First-principles data

## antiperovskite Ca3NBi [Pm-3m]
PET-OMAD-S (machine-learned potential) results
remark: without LO-TO splitting
top zone-centre optical mode: 312 cm⁻¹

## TiMoCu2 [P4mm]
EAM (force field) results
remark: doubtful: it relaxed to a cell whose proportions differ from the given one's by over 8%; without LO-TO splitting
top zone-centre optical mode: 245 cm⁻¹

## NiAs-type PtSb [P6_3/mmc]
LDA results
remark: without LO-TO splitting
top zone-centre optical mode: 187 cm⁻¹

## cubic Laves phase SrPd2 [Fd-3m]
PBEsol results
remark: without LO-TO splitting
top zone-centre optical mode: 227 cm⁻¹

## GaAl2BN4 [I-42m]
PET-OMat-S (machine-learned potential) results
remark: without LO-TO splitting
top zone-centre optical mode: 775 cm⁻¹

## CoNiSn2 [P4/mmm]
r2SCAN results
remark: without LO-TO splitting
top zone-centre optical mode: 187 cm⁻¹

## zincblende zinc monosulfide [F-43m], under biaxial strain of +2.4% in the (001) plane, other dimensions fixed
PBE results
remark: without LO-TO splitting
top zone-centre optical mode: 243 cm⁻¹
experiment: unstrained ZnS (F-43m): highest zone-centre phonon 276.9 cm⁻¹ (inelastic neutron scattering at room temperature)

## alpha-Sn [Fd-3m], at 4 GPa
PBEsol results
remark: without LO-TO splitting
top zone-centre optical mode: 203 cm⁻¹
experiment: Sn (diamond cubic (alpha-Sn), Fd-3m): highest zone-centre phonon 198 cm⁻¹ (film, 300 K, Raman spectroscopy)

## B2 MgAg [Pm-3m], +3% biaxial strain in the (001) plane
PET-MAD-S 1.6 (machine-learned potential) results
remark: without LO-TO splitting
top zone-centre optical mode: 198 cm⁻¹

## antifluorite Li2Te [Fm-3m]
PBEsol results
remark: without LO-TO splitting
top zone-centre optical mode: 307 cm⁻¹

## SrCd2As2 [P-3m1]
PBEsol results
remark: without LO-TO splitting
top zone-centre optical mode: 169 cm⁻¹

## B2 YZn, -3% axial strain in the [001] direction
r2SCAN results
remark: without LO-TO splitting
top zone-centre optical mode: 151 cm⁻¹

## CaNi2P2 [I4/mmm]
PBEsol results
remark: without LO-TO splitting
top zone-centre optical mode: 380 cm⁻¹

## thallium indium sulfide-II
PBEsol results
remark: without LO-TO splitting
top zone-centre optical mode: 268 cm⁻¹

## WRu2Ag [Fm-3m]
PET-MAD-S 1.6 (machine-learned potential) results
remark: without LO-TO splitting
top zone-centre optical mode: 215 cm⁻¹

## B2AsSb [R3m], at 8 GPa
PBEsol results
remark: without LO-TO splitting
top zone-centre optical mode: 725 cm⁻¹

## cubic SrF2 [Fm-3m], -1.5% biaxial strain in the (110) plane
PBEsol results
remark: without LO-TO splitting
top zone-centre optical mode: 300 cm⁻¹
experiment: unstrained SrF2 (fluorite, Fm-3m): highest zone-centre phonon 383 cm⁻¹ (300 K)

## γ-TiAl [P4/mmm], -1.5% biaxial strain in the (001) plane
MEAM (force field) results
remark: without LO-TO splitting
top zone-centre optical mode: 397 cm⁻¹

## T2-MgAl2C2 [P-3m1], -2% axial strain in the [11-20] direction
PBEsol results
remark: without LO-TO splitting
top zone-centre optical mode: 670 cm⁻¹

## Ta2RuAl5 [P4/mmm]
MACE-MPA-0 (machine-learned potential) results
remark: without LO-TO splitting
top zone-centre optical mode: 356 cm⁻¹

## matlockite (PbFCl)
PET-OMAD-S (machine-learned potential) results
remark: without LO-TO splitting
top zone-centre optical mode: 281 cm⁻¹

## rocksalt yttrium monoantimonide [Fm-3m]
PET-OMAD-S (machine-learned potential) results
remark: without LO-TO splitting
top zone-centre optical mode: 161 cm⁻¹

## rocksalt lanthanum monophosphide [Fm-3m], at 4 GPa
BLYP results
remark: without LO-TO splitting
top zone-centre optical mode: 163 cm⁻¹

## WVC2 [P-6m2]
SevenNet-0 (machine-learned potential) results
remark: without LO-TO splitting
top zone-centre optical mode: 713 cm⁻¹